Simulation summary

PET-OMat-S (machine-learned potential) predicts that Ta2O5 (Cmmm) has a volume of 14.1 Å³ per atom. Experimentally, Ta2O5 (Pmmm) has a volume of 12.73 Å³/atom (diffraction). r2SCAN+rVV10 gives HfSi3C2Ge2 (P3m1) a density of states within about 0.2 eV of the Fermi level of 0.317 states/eV per atom. GW (G₀W₀@PBE) gives ordered Ga0.25Al0.75As (P-4m2) a computed smallest direct gap of 1.942 eV. Experimentally, Ga0.25Al0.75As (alloy, F-43m) has a smallest direct gap of 2.42 eV (300 K, Schottky barrier photoresponse). PBE predicts that a sheet of ordered MnPS1.5Te1.5 (isotropic in-plane strain of +4%) has a net magnetic moment of 0.85 μB per atom. LDA predicts that h-BN (P63/mmc) (+3% uniaxial strain along [1-100], other dimensions held) has an energy relative to the unstrained cell of 21.32 meV/atom and a uniaxial stress, positive in tension of 25.30 GPa. PBE0@PBE predicts that ordered W0.75Mo0.25S2 (P-6m2) (-3% isotropic strain within the (0001) plane) has a computed smallest direct gap of 3.323 eV. Experiment gives W0.75Mo0.25S2 (alloy, P63/mmc) an optical gap of 1.9 eV (1 layer, reflectance contrast at room temperature). PBE gives SnSi4C5 (P3m1) (+1.5% biaxial strain in the (11-20) plane) a volume of 11.9 Å³ per atom. PBEsol gives ZrMoN2 (P3m1) a density of states within about 0.4 eV of the Fermi level of 0.405 states/eV per atom. PBEsol gives TiMnCo (Imma) a density of states within about 0.2 eV of the Fermi level of 1.245 states/eV per atom, a spin polarisation near the Fermi level of -11.34 % and a largest spin moment on one atom of 0.529 μB. PBE predicts that ZnO (F-43m) (remark: doubtful) has a mean electronic relative permittivity of 6.310. Experimentally, ZnO (wurtzite, P63mc) has an electronic permittivity of 3.75. LDA gives Mg2CdSnO4 (Pm) a mean electron effective mass of 0.64 electron masses. PET-OMat-S (machine-learned potential) predicts that Gd3AlC (Pm-3m) has a volume of 24.0 Å³ per atom. HSE06 gives Si3C5 (P-43m) a computed band gap of 2.30 eV. SCAN predicts that wurtz-stannite AgCd2GaS4 (remark: doubtful: the cell isn't fully relaxed) has a formation energy of -0.69 eV per atom. PBE predicts that ordered ScAl0.5Ga0.5Sb2 (P3m1) (remark: doubtful: it includes the strain energy of another functional's geometry) has a formation energy of -0.24 eV per atom. PBEsol predicts that wurtzite ZnS (-1.6% isotropic strain within the (0001) plane) has a lattice constant a of 3.723 Å, a lattice constant c of 6.274 Å, a density of 4.297 g/cm³, a mean distance to the nearest neighbour of 2.301 Å, a shortest distance from Zn to its first shell of neighbours of 2.301 Å and a longest distance from Zn to its first shell of neighbours of 2.315 Å. Measurements on unstrained ZnS (hexagonal, P63mc) find a = 3.822, c = 6.259 Å. Measurements on unstrained ZnS (wurtzite 2H, P63mc) find a density of 4.09 g/cm³ (X-ray density). PBEsol gives NaI (Fm-3m) (uniaxially strained by -1.5% along [111]) (remark: doubtful; without LO-TO splitting) a highest zone-center phonon frequency of 129 cm⁻¹. As measured, NaI (Fm-3m) has a highest zone-centre phonon of 115 cm⁻¹ (film, far-infrared transmission). PBE gives GaS (Fm-3m) a density of 4.620 g/cm³, a mean distance to the nearest neighbour of 2.635 Å, a lattice constant a of 5.270 Å and a mean distance from the S site to its 6 nearest neighbours of 2.635 Å. Experimentally, GaS (hexagonal (lamellar), P63/mmc) has a density of 3.86 g/cm³. SevenNet-0 (machine-learned potential) gives ordered Mg0.4Zn0.6O (R3m) an elastic constant C44 of 35.60 GPa. r2SCAN gives CrZn3Fe8O16 (C222) a net magnetic moment of 1.29 μB per atom. PBE predicts that anosovite-type Ta3N5 (-1.6% isotropic strain within the (001) plane) has a hole mass (harmonic mean over directions) of 0.537 m_e, an energy relative to the unstrained cell of 10.55 meV/atom and a mean in-plane stress, positive in tension of -8.101 GPa. Stillinger-Weber (force field) gives a sheet of ordered W0.5Mo0.5Te2 (in-plane uniaxial ε = +0.75%, ⊥ shortest lattice translation) an energy relative to the unstrained cell of 0.526 meV/atom and a uniaxial stress, positive in tension of 0.610 N/m. LDA predicts that B2NP (P-3m1) has a formation energy of -0.34 eV per atom. PBE gives ordered PbS0.25Se0.5Te0.25 (R3m) a volume of 30.5 Å³ per atom. PBE+D3(BJ) predicts that alpha-SnO (P4/nmm) (-2.4% biaxial strain in the (001) plane) has a lattice constant a of 3.746 Å, a lattice constant c of 4.815 Å, a density of 6.622 g/cm³, a mean distance to the nearest neighbour of 2.221 Å, a shortest distance from O to its first shell of neighbours of 2.221 Å and a longest distance from O to its first shell of neighbours of 2.221 Å. In experiments on unstrained SnO (romarchite, P4/nmm), a = 3.79, c = 4.83 Å. In experiments on unstrained SnO (tetragonal, P4/nmm), the density is 6.45 g/cm³ (298 K). PBE gives Ni (Fm-3m) a bulk modulus of 201 GPa. As measured, Ni (Fm-3m) has a bulk modulus of 190 GPa (adiabatic). r2SCAN gives NaZn2 (P6/mmm) a density of states within about 0.2 eV of the Fermi level of 0.347 states/eV per atom. GFN1-xTB (tight binding) gives Ti4CN3 (Pm-3m) a longitudinal speed of sound in a polycrystal of 8.588 km/s, a transverse speed of sound in a polycrystal of 4.630 km/s and an elastic Debye temperature of 729.7 K. r2SCAN+D3(BJ) predicts that ordered Sc0.5In0.5N (Pmn21) (uniaxially strained by +1.6% along [001]) has a mean electron effective mass of 0.35 electron masses. PBEsol gives MgZn5Te6 (R3) a formation energy of -0.46 eV per atom. PBE predicts that ordered In0.5Ga0.5N (P3m1) has a computed smallest direct gap of 0.368 eV. Experimentally, In0.5Ga0.5N (alloy, wurtzite, P63mc) has a band gap of 1.75 eV (film, 295 K, optical absorption). AM05 gives ordered PdNiGe0.5Si1.5 (Pm) a volume of 13.5 Å³ per atom.